Computed values

Sb4AlGaN6 (Cm) was studied in DFT (r2SCAN), where its theoretical smallest valence-to-conduction band gap at the same k-point equals 1.446 eV.

tetragonal BiOI (P4/nmm) was studied in r²SCAN+rVV10, where its V/N equals 24.5 Å³/atom. Measurements on it find a volume of 24.34 Å³/atom (295 K, diffraction).

Within HSE06@PBE, Zn3SSeTe (Cm) (-0.8% uniaxial strain along [010]) is found to have a theoretical smallest valence-to-conduction band gap at the same k-point of 1.831 eV.

moissanite-6H (SiC) was studied in PBE+D3(BJ), where its average high-frequency dielectric constant equals 7.071, its direction-averaged n(0) equals 2.659 and its birefringence (ne − no) equals 0.045. In experiments on it, the electronic permittivity is 6.7 (6H, 300 K), the refractive index is 2.7 (6H) and the size of the birefringence is 0.043 (6-layer polytype, at 589 nm, Thibault's sodium-light value).

Within r²SCAN+D3(BJ), Hg2ClI (I4mm) (+3% [110] uniaxial strain, lateral dimensions fixed) is found to have an average nearest-neighbour interatomic distance of 2.563 Å, a shortest center-to-vertex distance in the I coordination polyhedron of 2.721 Å and a longest I bond length in the first coordination shell of 2.721 Å.

WMo3S3Se5 (P3m1) (shear strain of +4.5% between the [0001] and [1-100] directions) was studied in PBE+D3(BJ), where its E(ε) − E(0) equals 2.556 meV atom⁻¹ and its τ equals 0.883 GPa.

Within DFT (PBEsol), LaAl2BO6 (R32) (remark: doubtful) is found to have a hole effective mass mh* harmonically averaged over directions of 1.584 mₑ.

Within hybrid DFT (HSE06), InGaAlN3 (Imm2) is found to have a theoretical smallest valence-to-conduction band gap at the same k-point of 2.346 eV.

IrPtSi2 (P21/m) (+0.75% equibiaxial strain in (001)) was studied in DFT (PBE), where its longest Ir bond length in the first coordination shell equals 3.023 Å and its out-of-plane strain normal to (001) equals -0.625 %.

Within DFT (PBE), NiZnSn8 (C222) is found to have a unit-cell parameter a of 6.460 Å, a b of 11.88 Å, a c of 6.478 Å, a volumetric mass density of 7.174 g/cm³, an average nearest-neighbour interatomic distance of 2.758 Å and a shortest center-to-vertex distance in the Zn coordination polyhedron of 2.894 Å.

Sr2TiSnO6 (Fm-3m) (+2% equibiaxial strain in (001)) was studied in rigid-ion Morse (force field), where its V/N equals 13.0 Å³/atom.

Within DFT-LDA, Sb2AlP3 (P-6m2) is found to have a density of states within about 0.2 eV of the Fermi energy of 0.303 states/eV per atom.

Within DFT (PBEsol), HfPtSi (F-43m) (on the lattice of HfNiSi) is found to have a lowest q = 0 optical phonon frequency ν_opt (minus sign if imaginary) of 244.9 cm-1.

Within DFT-LDA, Na4IrO4 (I4/m) is found to have a total magnetic moment per atom of 0.33 μB/atom.

Al2PAs (R3m) was studied in PBE+D3(BJ), where its lowest q = 0 optical phonon frequency ν_opt (minus sign if imaginary) equals 86.02 cm-1.

Within DFT (PBE), Hf3P2Se2S (Amm2) (under an applied pressure of 4.5 GPa) is found to have a unit-cell parameter a of 3.455 Å, a b of 12.44 Å, a c of 7.244 Å, a volumetric mass density of 8.397 g/cm³, an average nearest-neighbour interatomic distance of 2.565 Å and a shortest center-to-vertex distance in the Se coordination polyhedron of 2.567 Å.

Sn2ZnSe3 (I4/mmm) was studied in rev-vdW-DF2, where its formation energy from the elements equals -0.41 eV per atom.

Within DFT (PBEsol), BaZnF4 (R-3m) (at 10 GPa) is found to have a V/N of 13.4 Å³/atom. Measurements on BaZnF4 (Cmc21) at ambient pressure find a volume of 14.83 Å³/atom (150 K, diffraction).

ZnFeSe2 (P-4m2) (under uniaxial strain of -2% in the [001] direction) was studied in rev-vdW-DF2 (remark: doubtful), where its density of states within about 0.4 eV of the Fermi energy equals 0.747 states/eV per atom.

Within DFT-LDA, Hf3ZrO8 (C2/m) (-3% (001) biaxial strain, out-of-plane dimension fixed) is found to have a theoretical smallest valence-to-conduction band gap at the same k-point of 4.043 eV.

Within DFT-LDA, cubic HfO2 is found to have a V/N of 10.3 Å³/atom. Experiment gives it a volume of 11.15 Å³/atom (diffraction).

LiCa2V3O9 (C2) was studied in PBE+U, where its V/N equals 11.0 Å³/atom.

Within PBE+D3(BJ), Zn2SSe (P3m1) (+1% (0001) biaxial strain, out-of-plane dimension fixed) is found to have an electron band mass of 0.14 mₑ.

An atomically thin sheet of ScBiSe2Te was studied in DFT (PBE), where its mean in-plane stiffness (2D Young's modulus) equals 65.77 N/m.

cubic SrVO3 (Pm-3m) was studied in DFT (PBEsol), where its total magnetic moment per atom equals 0.00 μB/atom.

Within DFT (r2SCAN), PbBiFeTiO6 (Imm2) (-1% equibiaxial strain in (100)) is found to have a theoretical Eg of 1.44 eV.

Within rev-vdW-DF2, MoSeS (P-3m1) (-0.8% biaxial strain in the (0001) plane) (remark: doubtful) is found to have an electron band mass of 0.67 mₑ.

Sr3ZnO4 (Pm-3m) was studied in MACE-MPA-0+D3(BJ) (machine-learned potential), where its polycrystalline shear modulus in the Voigt-Reuss-Hill approximation equals 64.72 GPa, its E_Hill equals 159.5 GPa, its elastic stiffness coefficient c11 equals 204.5 GPa, its elastic stiffness coefficient c12 equals 46.76 GPa, its elastic stiffness coefficient c44 equals 56.71 GPa and its isotropic Poisson ratio (VRH) equals 0.232.

AgAlSeS (I212121) (-2% equibiaxial strain in (001)) was studied in DFT (PBEsol), where its V/N equals 22.0 Å³/atom.

Within PBE+D3, SnSiO4 (Pmn21) (-0.5% equibiaxial strain in (001)) is found to have an electron band mass of 0.28 mₑ.

β-TaNO (under uniaxial strain of +1.5% in the [100] direction) was studied in DFT-LDA, where its V/N equals 10.5 Å³/atom. As measured, unstrained TaNO (P21/c) has a volume of 10.66 Å³/atom (diffraction).

Within AM05+U, MnAl2Te4 (Fmm2) (-2.4% (001) biaxial strain, out-of-plane dimension fixed) is found to have a total magnetic moment per atom of 0.00 μB/atom.